Simulation summary

Task: estimate the r2SCAN+rVV10 result for Pm3SnSe2 in Immm.
Answer: volumetric mass density 7.05 g/cc, signed distance to the hull of all other phases (positive above) -32 meV per atom and D(EF) 0.29 per eV per atom

Q: What does r²SCAN give for Rb3PdF5 in P4bm?
A: The formation energy is -2.48 eV per atom.

Task: estimate the r2SCAN+rVV10 result for PtInGa in F-43m.
Answer: volumetric mass density 10.75 g/cc, E_coh 4.48 eV per atom and D(EF) 0.361 per eV per atom

Experiment gives ReSeS (alloy, P-1) an optical gap of 1.39 eV (exciton peak in optical absorption).
Task: estimate the G0W0 from r2SCAN result for ReSeS in P-1 (start: r²SCAN).
Answer: smallest vertical quasi-particle gap at the G₀W₀ level with an r²SCAN reference 1.62 eV and difference between the direct and fundamental band gaps (G0W0 from r2SCAN) 0.00 eV

Task: estimate the r²SCAN result for InTiTaN4 in Ima2.
Answer: formation energy -1.05 eV per atom

Task: estimate the HSE06 result for Sr4Cd3Se7 in R3.
Answer: calculated VBM–CBM gap 2.23 eV

Task: estimate the HSE06 result for KNO2 in Cm.
Answer: calculated VBM–CBM gap 4.50 eV

Task: estimate the r²SCAN result for BaNi2Sb2 in I4/mmm.
Answer: formation energy -0.58 eV per atom

Q: What does r²SCAN give for KBa4Zn2Al3Sb in P-6m2?
A: The ρ(300 K) for 8 nm × 8 nm wire from r2SCAN is 50.3 μΩ-cm.

Q: What does HSE06 give for CsTa(BO3)2 in R-3m?
A: The optical permittivity ε_opt is 2.98, the lowest Γ-point optical vibrational wavenumber is 51 1/cm and the wavenumber of the highest vibrational mode at the Brillouin zone center with TO–LO splitting is 1441 1/cm.

Q: What does r2SCAN+D4 give for Y2GeTe7 in Cmmm?
A: The −ε1/ε2 at 633 nm is 0.04, the reflectance (633 nm) is 54 %, the solar absorptance of a flat surface is 42 % and the T_vis (daylight, 10 nm thick film) is 41 %.

Q: What does r²SCAN give for Li3SrAlTe4 in P-43m?
A: The magnetization M is 0.00 μB/atom.